Computed values

| Crystal | Space group | Functional | Result | experimental value |
|---|---|---|---|---|
| Ge2WSe7 | P1, no. 1 | r²SCAN+rVV10 | ρ_calc 5.63 g/cm3; cohesion energy 3.89 eV/atom | - |
| Y2ZnGeO6 | I41/a | r2SCAN | ρ_calc 5.58 g/cm3; energy above the convex hull of competing phases 31 meV per atom; cohesion energy 5.90 eV/atom | - |
| Sr8Mo8O23 | I4/mmm | r2SCAN | ρ_calc 6.08 g/cm3; energy above the convex hull of competing phases 44 meV per atom; cohesion energy 5.77 eV/atom; D(EF) 0.18 per eV per atom | - |
| MgS | P-43m, no. 215 | r2SCAN | ρ_calc 1.81 g/cm3; energy above the convex hull of competing phases 239 meV per atom; cohesion energy 3.77 eV/atom | MgS (Fm-3m): density 2.68 g/cm³ (pycnometry), cohesive energy 4.04 eV per atom (with the zero-point energy taken out) |
| Sr2Sc2O5 | Immm | r2SCAN | ρ_calc 4.71 g/cm3; cohesion energy 6.22 eV/atom | - |
| PtGaO4 | I41md | r2SCAN | ρ_calc 8.71 g/cm3; energy above the convex hull of competing phases 34 meV per atom; cohesion energy 4.43 eV/atom; D(EF) 0.14 per eV per atom | - |
| Ga2IrO6 | P321, no. 150 | r2SCAN | ρ_calc 7.75 g/cm3; energy above the convex hull of competing phases 71 meV per atom; cohesion energy 4.73 eV/atom | - |
| Au2Hf2O5 | C2 | r2SCAN | ρ_calc 10.97 g/cm3; energy above the convex hull of competing phases 113 meV per atom; cohesion energy 6.20 eV/atom | - |